First-principles data

With r2SCAN+rVV10, we obtain for Tl2HgSe4 (space group I-42d, tetragonal) a magnetic moment of 0.00 μB per atom.

Calculations on TlSrFe4O7 (space group R3m, rhombohedral) with r²SCAN yield a magnetic moment of 0.69 μB per atom.

Experimentally, TlCl (Pm-3m) has a volume of 29.68 Å³/atom (diffraction). With GGA-PBE, we obtain for TlI-type TlCl (space group Cmcm) a volume of 33.7 Å³ per atom.

Calculations on YRhP (space group Pnma, orthorhombic) with GGA-PBE yield a formation energy of -1.26 eV per atom.

With r2SCAN+rVV10, we obtain for Zr2S3 (space group P6_3/mmc, hexagonal) a formation energy of -1.76 eV per atom.

Calculations on Ra2AcBiO6 (space group Fm-3m, cubic) with r²SCAN yield a density of 8.87 g/cm³, an energy above competing phases of 15 meV/atom and a cohesive energy of 5.07 eV/atom.

Calculations on HfNi3Be2 (space group Imma, orthorhombic) with r²SCAN yield a magnetic moment of 0.00 μB per atom.

Calculations on KRuO3 (space group R-3) with HSE yield a largest atomic moment of 1.54 μB and a magnetisation of 0.00 T.